Calculated properties

crystal & symmetry & system & measured & theory & remark & result \\
\hline
C5H8F4N2O & No. 15 & - & - & DFT-LDA & - & calculated direct band gap 4.048 eV \\
In2Pu & No. 65 & +0.75% (100) biaxial strain & - & r2SCAN meta-GGA & not the ground state; doubtful: it relaxed to a cell whose proportions differ from the given one's by over 8% & net magnetic moment μ 0.00 μB/atom \\
C14H22Cl2Cu2N4O2 & No. 2 & - & volume = 9.98 Å³/atom (293 K, diffraction) & rVV10 & - & mean atomic volume 9.3 Å3/atom \\
GeCl3F3Si & C2/m & - & - & DFT-LDA & - & electron effective mass m* 1.13 m0 \\
Cd4HgS6Zn & No. 1 & - & - & SevenNet-0+D3(BJ) (machine-learned potential) & - & lowest optical phonon frequency at Γ (imaginary shown as negative) 37.76 cm^-1 \\
Ti4Co3IrSb4 & P-43m & - & - & mBJ & - & calculated energy band gap 0.79 eV \\
MnP2PdY & No. 119 & at the lattice parameters of YMnNiP2 & - & DFT-LDA & - & calculated energy band gap 0.00 eV \\
Ba7Cd2Li2O40P12 & No. 2 & - & - & r2SCAN+rVV10 & - & E_f -2.77 eV atom⁻¹ \\
LiO6Pb2Ti & No. 146 & +3% strain applied along the [1-100] axis & - & HSE06 hybrid DFT & - & electronic density of states near the Fermi level (within about 0.2 eV) 0.186 states/eV per atom \\
dichromium boride & No. 140 & -1% strain applied along the [001] axis & - & r2SCAN meta-GGA & - & electronic density of states near the Fermi level (within about 0.2 eV) 0.765 states/eV per atom; ΔE vs. the undeformed cell 1.189 meV/atom; uniaxial normal stress (compression negative) -4.124 GPa \\
InAlNSb & P21/m & - & - & DFT-LDA & - & electronic density of states near the Fermi level (within about 0.2 eV) 0.189 states/eV per atom \\
AlCOY & No. 166 & uniaxial [11-20] strain of -2.4%, laterally clamped & - & r2SCAN meta-GGA & - & calculated direct band gap 1.336 eV \\